First-principles data

[GGA-PBEsol] V3Mn4Ga in Pmmm (remark: without LO-TO splitting): ω_max(Γ) = 346 1/cm
[PET-OMat-S (machine-learned potential)] FePt4Pd4 in I4/mmm: lowest zone-centre optic mode frequency (negative when imaginary) = 96.78 1/cm
[GFN1-xTB (tight binding)] PbBi2Te2Se2 in P2/m, -3% uniaxial strain along [100]: V/N = 27.6 Å³/atom
[r²SCAN] TaGe2 in Pnma, +0.5% uniaxial strain along [100]: N(E) within ~0.4 eV of EF = 0.429 states/eV per atom, elastic strain energy = 0.258 meV/atom, uniaxial stress σ (positive in tension) = 1.119 GPa
[r²SCAN] Ta2B in I4/mcm, +4.5% biaxial strain in the (001) plane, other dimensions held: N(E) within ~0.2 eV of EF = 0.480 states/eV per atom, elastic strain energy = 95.58 meV/atom, direction-averaged in-plane stress σip (positive for tension) = 22.87 GPa
[WC] AgPbSeF in P4/nmm: calculated electronic band gap = 1.14 eV
[HSE06] Ru7Ga3 in C2/m: calculated electronic band gap = 0.00 eV
[rVV10] AsS in P-3m1: V/N = 21.7 Å³/atom [experiment: AsS (P21/c): volume 24.98 Å³/atom (293 K, diffraction)]
[HSE06] Cs2AuBi in Cmcm, -1.5% biaxial strain in the (001) plane: V/N = 44.7 Å³/atom
[GGA-PBEsol] AuAlO2 in R3m: V/N = 12.5 Å³/atom
[HSE06] HfZr2CrC4 in C2/m: N(E) within ~0.2 eV of EF = 0.185 states/eV per atom, degree of spin polarisation around EF = 51.32 %, maximum atom-resolved spin moment = 2.460 Bohr magnetons
[r²SCAN] Ru4Cu3Ag2 in Imm2, at 4 GPa: N(E) within ~0.2 eV of EF = 0.881 states/eV per atom
[HSE06] TaNiGa in Cmcm, -2% biaxial strain in the (010) plane: N(E) within ~0.2 eV of EF = 0.260 states/eV per atom
[rev-vdW-DF2] C6H14N8NiO2 in P21/c, at 2 GPa: calculated electronic band gap = 1.09 eV
[r²SCAN] Hf2TiW3C2 in P3m1: V/N = 14.9 Å³/atom
[N12] HgPbZn2Te4 in C2/m: N(E) within ~0.2 eV of EF = 0.374 states/eV per atom
[r2SCAN-L] Fe3Pt2PdNi6 in Pmm2, at 2.5 GPa: N(E) within ~0.4 eV of EF = 0.816 states/eV per atom, degree of spin polarisation around EF = -61.68 %, maximum atom-resolved spin moment = 3.086 Bohr magnetons
[r2SCAN+D3(BJ)] C8H7BrO2 in P-1, -1% biaxial strain in the (001) plane (remark: doubtful): orientationally averaged effective hole mass (harmonic average) = 3.060 m0
[r²SCAN] Pb2Hg2ZnSe5 in I-4m2, on the lattice of Cd2Hg2ZnSe5: mean NN distance = 2.568 angstrom, average Pb-site bond length (4 nearest neighbors) = 2.819 angstrom
[GGA-PBEsol] In4Al3As4P3 in R3m: V/N = 24.7 Å³/atom
[r²SCAN] Pd5Ni7 in Cmmm: N(E) within ~0.4 eV of EF = 1.002 states/eV per atom, degree of spin polarisation around EF = -65.68 %, Voigt–Reuss–Hill shear modulus = 67.47 GPa, Hill Young's modulus EH = 179.8 GPa, maximum atom-resolved spin moment = 0.962 Bohr magnetons, isotropic Poisson ratio (VRH) = 0.333
[SevenNet-l3i5 (machine-learned potential)] Na2CaMnP2O8 in P-3m1: V/N = 12.2 Å³/atom
[PET-OMat-S (machine-learned potential)] Ba2P2O5 in P4/mmm: V/N = 14.3 Å³/atom
[HSE06] TiNb2Ru4Al in R-3m, +1% biaxial strain in the (0001) plane: V/N = 14.8 Å³/atom